| formula | space group | theory | estimated energy of Ce³⁺'s 5d-4f emission [eV] |
|---|---|---|---|
| CaYSi4N7 | P63 | an estimate of Ce³⁺'s light (PBEsol ΔSCF and a learned potential's force constants, scaled to measurement) | 2.07 |
| rhombohedral YOF | - | an estimate of Ce³⁺'s light (PBEsol ΔSCF and a learned potential's force constants, scaled to measurement) | 3.30 |